* NaCuNb2O6 (R3, #146): DFT (PBEsol) average volume per atom 11.3 Å3/atom
* ordered Hf0.5Zr0.5Si0.5Ge0.5O4 (I-4m2, #119), -1.5% uniaxial strain along [110]: PET-OMat-S (machine-learned potential) average volume per atom 11.5 Å3/atom
* ordered CoGe0.25Si0.75 (R3, #146), at 7.5 GPa: GFN1-xTB (tight binding) average volume per atom 11.2 Å3/atom
* bismuth ferrite (BiFeO3) (R3c, #161), +0.5% biaxial strain in the (0001) plane: DFT (PBE) (remark: not the ground state; doubtful) average volume per atom 12.5 Å3/atom [lab value: unstrained BiFeO3 (R3c): volume = 12.48 Å³/atom (diffraction)]
* AgTlI2 (I4/mcm), +1% biaxial strain in the (001) plane: SevenNet-0 (machine-learned potential) average volume per atom 36.1 Å3/atom [lab value: unstrained AgTlI2 (I4/mcm): volume = 33.30 Å³/atom (diffraction)]
* ZrSnO4 (Cmmm): DFT (LDA) average volume per atom 12.1 Å3/atom
* GeV3C3Sn (Pmm2, #25): DFT (PBEsol) average volume per atom 14.3 Å3/atom
* ordered HgS0.25Te0.75 (Pmm2, #25): Stillinger-Weber (force field) average volume per atom 31.3 Å3/atom
* ZrSi3O8 (P-4m2, #115): DFT (r2SCAN) average volume per atom 19.8 Å3/atom
* Ba2SrHf3O9 (P-3m1): MACE-MPA-0 (machine-learned potential) average volume per atom 14.6 Å3/atom
* BaSrHf2O6 (P4/mmm): DFT (PBE) average volume per atom 14.5 Å3/atom
* ordered YSc1.5Al0.5N3 (C2/m, #12), at 15 GPa: DFT (PBE) average volume per atom 11.3 Å3/atom
* Cr3Hf2ZrN6 (Amm2, #38): PET-OMat-S (machine-learned potential) average volume per atom 10.6 Å3/atom
* Nb2Se5 (I4/mmm, #139), at 1 GPa: SevenNet-0 (machine-learned potential) average volume per atom 40.0 Å3/atom
* TiSiN2O (P21, #4), +4.5% biaxial strain in the (001) plane: PET-OMat-S (machine-learned potential) average volume per atom 14.8 Å3/atom
* HfMoN2 (P-6m2, #187), +1.6% biaxial strain in the (10-10) plane: MACE-MPA-0 (machine-learned potential) average volume per atom 11.3 Å3/atom
* ordered HgSe0.5Te0.5 (P3m1, #156), +1.2% uniaxial strain along [11-20]: DFT (PBEsol) average volume per atom 31.9 Å3/atom
* TaNb3Se6 (Pm), +1% biaxial strain in the (001) plane: GFN1-xTB (tight binding) average volume per atom 18.4 Å3/atom
* Li2PdH4 (I4/mmm, #139), +3% biaxial strain in the (001) plane: DFT (r2SCAN) average volume per atom 9.9 Å3/atom
* Sn2Ge5Pb (R3m, #160): DFT (r2SCAN) average volume per atom 28.0 Å3/atom
* Zn3SSe2 (Cmc21), -4.5% biaxial strain in the (100) plane: DFT (PBEsol) average volume per atom 20.3 Å3/atom
* open-framework silicon (Si24), -3% biaxial strain in the (100) plane: SevenNet-0 (machine-learned potential) average volume per atom 21.3 Å3/atom [lab value: unstrained Si (Fd-3m): volume = 20.02 Å³/atom (diffraction)]
* Ag2Au3Cl4Br (R3m, #160): DFT (PBE) average volume per atom 28.1 Å3/atom
* Sr2TiIrS6 (I4/m, #87), at 3 GPa: DFT (PBE) average volume per atom 20.2 Å3/atom